Computed values

GGA-PBE predicts that CuNbO3 (R-3c, no. 167) has a single-crystal elastic constant C44 of 63.02 GPa, a highest zone-center phonon frequency of the computed cell of 756.9 cm-1, a Poisson's ratio (Voigt–Reuss–Hill average) of 0.384, a polycrystalline P-wave velocity of 6.790 km s⁻¹, a polycrystalline shear wave velocity of 2.948 km s⁻¹ and a θD from elastic constants of 442.0 K.
PET-OMAD-S (machine-learned potential) gives Cd2S2SeSn (P3m1, no. 156) a single-crystal elastic constant C44 of 16.67 GPa, a Poisson's ratio (Voigt–Reuss–Hill average) of 0.298, a polycrystalline P-wave velocity of 3.025 km s⁻¹, a polycrystalline shear wave velocity of 1.623 km s⁻¹ and a θD from elastic constants of 181.8 K.
GGA-PBE gives B2 MoTa a single-crystal elastic constant C44 of 67.67 GPa, a Poisson's ratio (Voigt–Reuss–Hill average) of 0.346, a polycrystalline P-wave velocity of 5.067 km s⁻¹, a polycrystalline shear wave velocity of 2.462 km s⁻¹ and a θD from elastic constants of 320.9 K.
PET-OMAD-S (machine-learned potential) predicts that hexagonal sodium antimonide has a single-crystal elastic constant C44 of 8.94 GPa, a Poisson's ratio (Voigt–Reuss–Hill average) of 0.231, a polycrystalline P-wave velocity of 3.651 km s⁻¹, a polycrystalline shear wave velocity of 2.159 km s⁻¹ and a θD from elastic constants of 232.0 K.
GGA-PBEsol predicts that Cl3SbSr3 (Pm-3m, no. 221) has a single-crystal elastic constant C44 of 12.75 GPa, a Poisson's ratio (Voigt–Reuss–Hill average) of 0.239, a polycrystalline P-wave velocity of 4.035 km s⁻¹, a polycrystalline shear wave velocity of 2.361 km s⁻¹ and a θD from elastic constants of 240.2 K.
GGA-PBEsol gives MoV2W (Fm-3m, no. 225) a single-crystal elastic constant C44 of 50.38 GPa, a Poisson's ratio (Voigt–Reuss–Hill average) of 0.372, a polycrystalline P-wave velocity of 5.567 km s⁻¹, a polycrystalline shear wave velocity of 2.512 km s⁻¹ and a θD from elastic constants of 349.4 K.
PET-OMAD-S (machine-learned potential) predicts that Rb2Mg5Sn3 (I4/mmm) has a single-crystal elastic constant C44 of 12.56 GPa.
PW91 gives PbS2Sn (P4/mmm, no. 123) (remark: doubtful) a single-crystal elastic constant C44 of 20.10 GPa, a Poisson's ratio (Voigt–Reuss–Hill average) of 0.264, a polycrystalline P-wave velocity of 3.956 km s⁻¹, a polycrystalline shear wave velocity of 2.242 km s⁻¹ and a θD from elastic constants of 250.6 K.
PET-OMat-S (machine-learned potential) gives C5Si4V (P3m1, no. 156) a single-crystal elastic constant C44 of 84.35 GPa.
MACE-MPA-0 (machine-learned potential) gives CrSb2W (P-6m2, no. 187) (remark: not the ground state; doubtful: it relaxed to a cell whose proportions differ from the given one's by over 8%) a single-crystal elastic constant C44 of 94.82 GPa, a Poisson's ratio (Voigt–Reuss–Hill average) of 0.229, a polycrystalline P-wave velocity of 3.769 km s⁻¹, a polycrystalline shear wave velocity of 2.234 km s⁻¹ and a θD from elastic constants of 271.9 K.
PET-MAD-S 1.6+D3(BJ) (machine-learned potential) predicts that In4SSe3 (P3m1, no. 156) (ordered P3m1 structure with 0% unlike-atom pairs) has a single-crystal elastic constant C44 of 10.00 GPa, a highest zone-center phonon frequency of the computed cell of 282.2 cm-1 and a relative energy taking the P3m1 atomic ordering with 17% unlike-species pairs as zero of -0.236 meV/atom.
SevenNet-l3i5 (machine-learned potential) predicts that N6NbTa3Ti2 (P-6m2, no. 187) has a single-crystal elastic constant C44 of 97.70 GPa, a Poisson's ratio (Voigt–Reuss–Hill average) of 0.309, a polycrystalline P-wave velocity of 6.481 km s⁻¹, a polycrystalline shear wave velocity of 3.404 km s⁻¹ and a θD from elastic constants of 517.5 K.
SevenNet-l3i5 (machine-learned potential) gives CuF5Li4 (I4/mmm, no. 139) a single-crystal elastic constant C44 of 22.82 GPa.
PET-OMat-S (machine-learned potential) predicts that Bi2FeInO6 (R3, no. 146) has a single-crystal elastic constant C44 of 38.44 GPa, a Poisson's ratio (Voigt–Reuss–Hill average) of 0.324, a polycrystalline P-wave velocity of 4.315 km s⁻¹, a polycrystalline shear wave velocity of 2.201 km s⁻¹ and a θD from elastic constants of 305.2 K.
Measurements on InSb (F-43m) find a Poisson's ratio of 0.298 (isotropic average of measured elastic constants), a microindentation hardness of 225 kgf/mm², a longitudinal speed of sound of 3.8 km/s and a transverse speed of sound of 1.91 km/s (293 K). Measurements on InSb (zincblende, F-43m) find a Debye temperature of 203 K (300 K). PET-OMAD-S+D3(BJ) (machine-learned potential) gives wurtzite indium antimonide a single-crystal elastic constant C44 of 15.71 GPa, a Poisson's ratio (Voigt–Reuss–Hill average) of 0.312, a Vickers hardness (empirical model) of 2.729 GPa, a polycrystalline P-wave velocity of 3.352 km s⁻¹, a polycrystalline shear wave velocity of 1.751 km s⁻¹ and a θD from elastic constants of 181.2 K.
GGA-PBE gives Cd3Cu (Pm-3m, no. 221) a single-crystal elastic constant C44 of 9.49 GPa, a Poisson's ratio (Voigt–Reuss–Hill average) of 0.421, a polycrystalline P-wave velocity of 2.980 km s⁻¹, a polycrystalline shear wave velocity of 1.103 km s⁻¹ and a θD from elastic constants of 139.6 K.
PET-OMat-S+D3(BJ) (machine-learned potential) predicts that AlGa2N4Y (I-4, no. 82) has a single-crystal elastic constant C44 of 80.00 GPa, a Poisson's ratio (Voigt–Reuss–Hill average) of 0.332, a polycrystalline P-wave velocity of 6.815 km s⁻¹, a polycrystalline shear wave velocity of 3.417 km s⁻¹ and a θD from elastic constants of 489.9 K.
PET-OMat-S (machine-learned potential) gives C3Mo2Nb3Zr (P3m1, no. 156) a single-crystal elastic constant C44 of 56.01 GPa, a Poisson's ratio (Voigt–Reuss–Hill average) of 0.324, a polycrystalline P-wave velocity of 6.280 km s⁻¹, a polycrystalline shear wave velocity of 3.202 km s⁻¹ and a θD from elastic constants of 442.4 K.
SevenNet-l3i5+D3(BJ) (machine-learned potential) gives Ga4SSe2Te (P3m1, no. 156) a single-crystal elastic constant C44 of 5.32 GPa.
vdW-DF-cx predicts that Cu2FP (P-4m2, no. 115) (remark: doubtful: it relaxed to a cell whose proportions differ from the given one's by over 8%) has a single-crystal elastic constant C44 of -0.83 GPa.
EAM (force field) gives AlCoCu2 (R-3m, no. 166) a single-crystal elastic constant C44 of 21.22 GPa, a Poisson's ratio (Voigt–Reuss–Hill average) of 0.351, a polycrystalline P-wave velocity of 4.205 km s⁻¹, a polycrystalline shear wave velocity of 2.014 km s⁻¹ and a θD from elastic constants of 288.1 K.
As measured, Sr (Fm-3m) has a Poisson's ratio of 0.284. GGA-PBE predicts that strontium (Sr) (Im-3m, no. 229) has a single-crystal elastic constant C44 of 14.19 GPa and a Poisson's ratio (Voigt–Reuss–Hill average) of 0.272.
MACE-MPA-0+D3(BJ) (machine-learned potential) predicts that HgS6Zn5 (P3m1, no. 156) has a single-crystal elastic constant C44 of 21.03 GPa.
PET-OMat-S (machine-learned potential) gives As2MnO6 (P-31m, no. 162) a single-crystal elastic constant C44 of 41.03 GPa, a Poisson's ratio (Voigt–Reuss–Hill average) of 0.286, a polycrystalline P-wave velocity of 6.558 km s⁻¹, a polycrystalline shear wave velocity of 3.590 km s⁻¹ and a θD from elastic constants of 536.2 K.
PET-OMat-S (machine-learned potential) predicts that CIn2SV (P-6m2, no. 187) has a single-crystal elastic constant C44 of 8.54 GPa.
SevenNet-0 (machine-learned potential) predicts that AlGaN2 (P3m1, no. 156) (cell parameters taken from InAlN2) has a single-crystal elastic constant C44 of 78.09 GPa, a Poisson's ratio (Voigt–Reuss–Hill average) of 0.138, a polycrystalline P-wave velocity of 7.189 km s⁻¹, a polycrystalline shear wave velocity of 4.658 km s⁻¹ and a θD from elastic constants of 642.1 K.
MACE-MPA-0 (machine-learned potential) predicts that KLaRu2S6 (P4/mmm, no. 123) has a single-crystal elastic constant C44 of 6.22 GPa.
GGA-PBE gives Mg4Sn3SiP8 (P3m1) a single-crystal elastic constant C44 of 18.28 GPa.
DFT-LDA predicts that Hg5Se4Te (I-4m2, no. 119) has a single-crystal elastic constant C44 of 21.11 GPa, a Poisson's ratio (Voigt–Reuss–Hill average) of 0.380, a polycrystalline P-wave velocity of 2.997 km s⁻¹, a polycrystalline shear wave velocity of 1.321 km s⁻¹ and a θD from elastic constants of 144.1 K.
Stillinger-Weber (force field) gives Hg2Se3Te3Zn4 (P3m1, no. 156) a single-crystal elastic constant C44 of 20.17 GPa, a Poisson's ratio (Voigt–Reuss–Hill average) of 0.334, a polycrystalline P-wave velocity of 3.677 km s⁻¹, a polycrystalline shear wave velocity of 1.836 km s⁻¹ and a θD from elastic constants of 204.3 K.
PET-OMat-S (machine-learned potential) predicts that Sn4SeSTe2 (P4/mmm) has a single-crystal elastic constant C44 of 10.38 GPa, a Poisson's ratio (Voigt–Reuss–Hill average) of 0.313, a polycrystalline P-wave velocity of 3.670 km s⁻¹, a polycrystalline shear wave velocity of 1.916 km s⁻¹ and a θD from elastic constants of 205.7 K.
PET-MAD-S 1.6 (machine-learned potential) gives As5GaIn6P2 (R3m, no. 160) a single-crystal elastic constant C44 of 23.86 GPa, a Poisson's ratio (Voigt–Reuss–Hill average) of 0.300, a Vickers hardness (empirical model) of 4.102 GPa, a polycrystalline P-wave velocity of 4.247 km s⁻¹, a polycrystalline shear wave velocity of 2.268 km s⁻¹ and a θD from elastic constants of 251.9 K.